GW (G0W0 from PBE) gives HgS in P3221 (lattice parameters set to HgSe values) a calculated lowest direct band-gap energy E_dir of 3.275 eV. As measured, unstrained HgS (red HgS, P3121) has a band gap of 2.1 eV.
CHGNet 0.3.0 (machine-learned potential) predicts that SnCuNi2 in Amm2 has a volume of 13.3 A^3/atom. Experiment gives SnCuNi2 (Fm-3m) a volume of 13.05 Å³/atom (diffraction).
GGA-PBEsol gives rutile WO2 a density of states within about 0.2 eV of the Fermi energy of 0.279 states/eV per atom.
r²SCAN gives TaBiSn2O6 in R-3 an effective mass of electrons of 0.98 mₑ.
rSCAN gives alpha-ZrSi in Pnma a density of states within about 0.2 eV of the Fermi energy of 0.240 states/eV per atom.
PET-MAD-S 1.6 (machine-learned potential) gives HfSiC2 in P3m1 a G_VRH of 74.64 GPa, a Young's modulus (Voigt–Reuss–Hill average) of 195.1 GPa, an elastic tensor component C11 of 303.3 GPa, an elastic tensor component C12 of 95.74 GPa, an elastic tensor component C13 of 89.14 GPa and an elastic tensor component C33 of 367.7 GPa.
GGA-PBEsol predicts that Ti4CN3 in R-3m (+0.75% isotropic strain within the (0001) plane) has a volume of 9.6 A^3/atom.
HSE06@PBE gives SnC3O8 in C2 a calculated lowest direct band-gap energy E_dir of 4.839 eV.
WC predicts that B20 CoSi in P213 (-3% biaxial strain in the (001) plane) has a ΔE vs. the undeformed cell of 27.50 meV per atom.
GGA-PBEsol predicts that NiAl7 in C2/m (-2.25% biaxial strain in the (001) plane) (remark: doubtful: the k-mesh, or the interpolation on it, may be too coarse) has a density of states within about 0.2 eV of the Fermi energy of 0.397 states/eV per atom.
SevenNet-0 (machine-learned potential) predicts that InNaF4 in R-3m (remark: without LO-TO splitting) has a maximum zone-center phonon frequency (no LO-TO splitting) of 451 cm-1.
GGA-PBEsol predicts that PbCsI3 in I4/mcm has a calculated lowest direct band-gap energy E_dir of 1.337 eV.
AM05 predicts that cubic VC has an elastic tensor component C44 of 195.2 GPa, a Voigt-Reuss-Hill Poisson ratio ν_VRH of 0.220, a polycrystalline longitudinal sound velocity of 10.24 km/s, an isotropic aggregate V_S of 6.136 km/s and a Θ_D (elastic) of 980.6 K. Experiment gives VC (Fm-3m) a Poisson's ratio of 0.22 (298 K).
PET-MAD-S 1.6 (machine-learned potential) gives CdTlAg4La2 in P4/mmm a volume of 23.5 A^3/atom.
GGA-PBE gives ZnHgS2 in P63mc (under uniaxial strain of +1.5% in the [1-100] direction) an effective mass of electrons of 0.06 mₑ.
GGA-PBEsol predicts that CaCdO2 in P-4m2 (remark: without LO-TO splitting) has a maximum zone-center phonon frequency (no LO-TO splitting) of 429 cm-1.
GGA-PBEsol predicts that PtLaSb in F-43m (lattice parameters set to HoPtSb values) has a lowest ω_opt(Γ) (< 0 if imaginary) of 125.9 cm-1.
RPBE gives MgSi3 in P-6m2 a density of states within about 0.2 eV of the Fermi energy of 0.405 states/eV per atom, an elastic tensor component C11 of 47.75 GPa, an elastic tensor component C12 of 48.25 GPa, an elastic tensor component C13 of 69.84 GPa, an elastic tensor component C33 of 104.4 GPa and an elastic tensor component C44 of 20.47 GPa.
GGA-PBE predicts that MgBa3P2O in P4/mmm has a heat of formation of -1.26 eV atom⁻¹.
PET-OMAD-S+D3(BJ) (machine-learned potential) predicts that Mo4S3Te5 in Pm (-1.5% isotropic strain within the (001) plane) has a volume of 20.3 A^3/atom.
GGA-PBEsol predicts that RuCePO in P4/nmm (external pressure of 15 GPa) (remark: doubtful) has a maximum site-projected spin moment of 0.001 Bohr magnetons.
MACE-MPA-0+D3(BJ) (machine-learned potential) predicts that ZnSnGe2N4 in Cm has a volume of 13.4 A^3/atom.
GGA-PBE gives Ni5Pt2Fe3 in C2/m (+1.5% isotropic strain within the (001) plane) a unit-cell parameter a of 8.657 Å, a lattice constant b of 2.673 Å, a lattice parameter c of 10.94 Å, a D_calc of 11.35 g/cc, a ⟨d_NN⟩ of 2.525 Å and a shortest bond length from Fe to its first coordination sphere of 2.453 Å.
rSCAN gives CsSrI3 in Cm an effective mass of electrons of 0.35 mₑ.